Simulation summary

| Compound | Symmetry | Case | experiment | Functional | Remark | Result |
|---|---|---|---|---|---|---|
| gallium monoarsenide (GaAs) | - | -1.5% uniaxial strain along [001] | unstrained GaAs (F-43m): thermal conductivity 0.46 W/(cm K), or 46 W/(m K) (300 K) | PET-OMAD-S+D3(BJ) (machine-learned potential) | - | mean lattice thermal conductivity at 300 K 35.84 W/(m K); lattice thermal conductivity across the c axis at 300 K 35.96 W/(m K); lattice thermal conductivity along the c axis at 300 K 35.59 W/(m K); mean lattice thermal conductivity at 300 K with a single isotope of each element 36.56 W/(m K) |
| L12 Pt3Sn | Pm-3m | - | - | PET-OMAD-S (machine-learned potential) | - | bulk modulus 205 GPa |
| maldonite (Au2Bi) | - | - | - | DFT (PBEsol) | without LO-TO splitting | highest zone-center phonon 189 cm⁻¹ |
| Heusler HfPd2Al | - | - | - | DFT (PBEsol) | - | bulk modulus 174 GPa |
| CrB-type nickel monoboride | - | -2.4% biaxial strain in the (100) plane | - | WC | - | density of states within about 0.2 eV of the Fermi level 0.297 states/eV per atom; mean Fermi velocity 4.338 10⁵ m/s |
| A15 V3Ge | Pm-3n, #223 | on the lattice of V3Si | - | DFT (PBEsol) | - | magnetic moment 0.00 μB per atom |
| GeO2 | Cc | - | GeO2 (rutile, P42/mnm): band gap 4.68 eV (10 K, optical absorption) | HSE06@PBE | - | calculated band gap 5.46 eV |
| NbAl2Ir | P4/mmm, #123 | - | - | PET-MAD-S 1.6 (machine-learned potential) | without LO-TO splitting | highest zone-center phonon 387 cm⁻¹ |
| HfSiC2 | P3m1, #156 | - | - | DFT (PBEsol) | - | formation energy -0.05 eV per atom |
| In2AlSbAs2 | I-4m2 | - | - | HSE06 hybrid DFT | - | calculated band gap 0.78 eV |
| KNa3O2 | Pn-3m, #224 | - | - | DFT (PBEsol) | - | static dielectric constant 11.0 |
| Na4H3Cl | Pm-3m | - | - | DFT (PBEsol) | - | static dielectric constant 27.9 |
| MgCd2Te3 | I-4m2, #119 | - | - | DFT (PBEsol) | - | hole mass (harmonic mean over directions) 0.231 m_e; shear modulus (Hill average) 13.20 GPa; Young's modulus (Hill average) 35.64 GPa; elastic constant C11 61.82 GPa; elastic constant C12 24.08 GPa |
| AsAlNP | Pmm2, #25 | - | - | PET-MAD-S 1.6 (machine-learned potential) | - | volume 15.4 Å³ per atom |
| TaHfWC3 | I4mm, #107 | - | - | revPBE | - | density of states within about 0.2 eV of the Fermi level 0.332 states/eV per atom |
| BAl2As3 | I-4m2, #119 | - | - | LAK | - | volume 20.3 Å³ per atom |
| AuCu3-type YIn3 | Pm-3m, #221 | - | volume 24.33 Å³/atom (diffraction) | DFT (PBEsol) | - | volume 23.8 Å³ per atom |
| yttrium monosulphide (YS) | Fm-3m, #225 | on the lattice of YSe | YS (Fm-3m): transverse speed of sound 3.18 km/s (from the elastic constants, on a single crystal); unstrained YS (Fm-3m): C44 30 GPa, Poisson's ratio 0.284 (single crystal, isotropic average of ultrasonic single-crystal elastic constants), longitudinal speed of sound 5.794 km/s (single crystal, isotropic average of ultrasonic single-crystal elastic constants), Debye temperature 370 K (from elastic constants, calculated from measured sound velocities, sound velocity) | DFT (PBE) | - | elastic constant C44 18.77 GPa; Poisson's ratio (Hill average) 0.265; longitudinal speed of sound in a polycrystal 4.613 km/s; transverse speed of sound in a polycrystal 2.608 km/s; elastic Debye temperature 299.4 K |
| Mg3ZnO4 | P4/mmm, #123 | -2.4% biaxial strain in the (001) plane | - | PET-MAD-S 1.6 (machine-learned potential) | - | volume 9.1 Å³ per atom |
| PbZnS2 | P-4m2, #115 | - | - | PET-OMAD-S (machine-learned potential) | - | formation energy -0.47 eV per atom |
| Pb2MoWO8 | I-4, #82 | - | - | vdW-DF2 | doubtful | hole mass (harmonic mean over directions) 1.732 m_e |
| Ag2CuIn | I-4m2, #119 | - | - | r2SCAN meta-GGA | - | resistivity times mean free path, ρλ (in the basal plane) 8.707 10⁻¹⁶ Ω m²; resistivity times mean free path, ρλ (along c) 8.507 10⁻¹⁶ Ω m²; Poisson's ratio (Hill average) 0.399 |
| half-Heusler MgCuSb | F-43m, #216 | - | - | DFT (PBEsol) | - | calculated band gap 0.00 eV |
| MgTe | F-43m | - | a = 6.42 Å (zincblende); MgTe (hexagonal, P63mc): density 3.86 g/cm³ | DFT (PBEsol) | - | lattice constant a 6.436 Å; density 3.784 g/cm³; mean distance to the nearest neighbour 2.787 Å; mean distance from Mg to its 4 nearest neighbours 2.787 Å |